Calculated properties

Compound	Symmetry	System	Method	Remark	Calculated Eg (direct) [eV]	measured
α-quartz SiO2	P3221	-1% biaxial strain in the (0001) plane	PBE0@PBE	-	8.648	unstrained SiO2 (P42/mnm): optical gap 8.75 eV (single crystal, 290 K, optical absorption threshold)
Al5AsSb4	R3m	-2% biaxial strain in the (0001) plane	PBE+D4	-	0.507	-
trigonal WMoSe2Te2	P3m1, no. 156	-	PBE0	-	2.412	-
Sn2S3Se	Ima2	-	HSE06@PBE	-	1.528	-
CuPt-ordered Ga2PAs	R3m, no. 160	+1.5% uniaxial strain along [11-20]	PBEsol	-	0.771	GaP0.5As0.5 (alloy, F-43m): smallest direct gap 2.04 eV (polycrystal, 1e+17 carriers per cm³, 300 K, electroreflectance)
rock-salt RbBr	Fm-3m	at 2 GPa	GW (G0W0 from PBE)	-	6.906	RbBr (rock salt, Fm-3m) at ambient pressure: band gap 7.2 eV (mostly low-temperature values)
Ga2SeS	P63mc	-	GW (G0W0 from PBE)	-	2.115	-
thortveitite (scandium disilicate)	C2/m, no. 12	-	B3LYP	-	6.645	-
R-phase bismuth ferrite	-	-	mBJ	-	2.410	-
monoclinic In4Al2As5Sb	Cm, no. 8	+1% biaxial strain in the (100) plane	PBEsol	doubtful: the gap is so narrow that the bands may be crossed or inverted	0.114	-
MoSSe	P-6m2	-	LDA	-	0.966	-
rhombohedral LiHNb2O6	R3, no. 146	at 1.5 GPa	PBE0@PBE	-	5.806	-